Simulation summary

* rhombohedral YCsO2 [No. 166]: PET-MAD-S 1.6 (machine-learned potential) shear modulus (Hill average) 45.29 GPa, Young's modulus (Hill average) 114.8 GPa, elastic constant C11 184.6 GPa, elastic constant C12 53.46 GPa, elastic constant C13 29.73 GPa, elastic constant C33 153.9 GPa
* TiMoSi2C4 [P3m1], at 4 GPa: r²SCAN+SOC density of states within about 0.2 eV of the Fermi level 0.224 states/eV per atom
* trigonal Sc3Te2Se [No. 164]: MS1 formation energy -1.29 eV per atom
* monoclinic Pb2Sn2S2TeSe [No. 6], uniaxial [100] strain of +1.2%: r²SCAN+rVV10 lattice constant a 4.700 Å, lattice constant b 4.166 Å, lattice constant c 11.71 Å, density 6.680 g/cm³, mean distance to the nearest neighbour 2.761 Å, shortest distance from Pb to its first shell of neighbours 2.856 Å
* trigonal WVSe3Te [No. 156]: PBEsol+SOC net magnetic moment 0.14 μB per atom
* tetragonal SnGeSi4 [No. 119], under +1.2% shear between [110] and [001]: WC energy relative to the unstrained cell 0.618 meV/atom, shear stress 0.715 GPa
* tetragonal In2Mg2Sr [No. 139]: r²SCAN formation energy -0.25 eV per atom
* hexagonal Ir3Co2Ti3 [No. 189], uniaxial [0001] strain of -3.6%: GGA-PBEsol (remark: without LO-TO splitting) highest zone-center phonon frequency 278 cm⁻¹
* tetragonal SnHfS4 [No. 82]: GGA-PBEsol elastic constant C13 13.91 GPa, elastic constant C33 28.36 GPa, elastic constant C44 10.59 GPa, Poisson's ratio (Hill average) 0.253, longitudinal speed of sound in a polycrystal 2.150 km/s, transverse speed of sound in a polycrystal 1.236 km/s
* scheelite-type hafnium orthosilicate [No. 88], biaxial ε∥ = -2.4%, (110) plane: GGA-PBEsol energy relative to the unstrained cell 15.37 meV/atom, mean in-plane stress, positive in tension -10.69 GPa
* cubic MgSc3O [No. 221]: SevenNet-l3i5 (machine-learned potential) (remark: without LO-TO splitting) highest zone-center phonon frequency 303 cm⁻¹
* BaMgGaSn2 [I-4m2]: MS2 density of states within about 0.2 eV of the Fermi level 0.543 states/eV per atom
* monoclinic Ga3In3Sb5P [No. 8]: GGA-PBEsol shear modulus (Hill average) 25.12 GPa, Young's modulus (Hill average) 64.32 GPa, highest zone-centre vibration of the computed cell 315.2 cm⁻¹, energy of mixing from InGaP2 and InGaSb2 in the Cm structure 33.27 meV/atom, Poisson's ratio (Hill average) 0.280, Vickers hardness (empirical estimate) 3.794 GPa
* Sr3InO [Pm-3m], +2% biaxial strain in the (001) plane, other dimensions held: HSE03 lowest optical phonon at the zone centre (negative if imaginary) 72.65 cm⁻¹
* tetragonal AgLuF4 [No. 123]: TASK median energy of the optical transitions 14.15 eV
* orthorhombic Pd5Hf [No. 65]: rev-vdW-DF2 formation energy -0.64 eV per atom
* Zn6STe5 [C222]: r²SCAN formation energy -0.61 eV per atom
* rhombohedral GaPtCaBa [No. 160]: PET-OMAD-S (machine-learned potential) shear modulus (Hill average) 8.31 GPa, Young's modulus (Hill average) 22.84 GPa, elastic constant C11 64.35 GPa, elastic constant C12 43.18 GPa, elastic constant C13 18.51 GPa, elastic constant C33 27.65 GPa
* L12 AlCu3 [No. 221]: r²SCAN bulk modulus 149 GPa
* hexagonal delafossite CuScO2, uniaxial [1-100] strain of -1%: HSE12 computed smallest direct gap 4.198 eV [measured: unstrained CuScO2 (3-layer polytype, R-3m): optical gap = 3.88 eV (powder, UV-vis absorption spectra)]
* rhombohedral potassium bismuth disulfide (KBiS2) [No. 160], under 3 GPa: GGA-PBEsol static dielectric constant 27.2
* trigonal Al2InAsSb2 [No. 156]: BEEF-vdW bulk modulus 46 GPa
* cubic Zn4MoZr [No. 216]: rMS-RPBEl computed band gap 0.00 eV
* Ti2SnS2Se4 [P3m1]: r²SCAN+D3(BJ) formation energy -1.06 eV per atom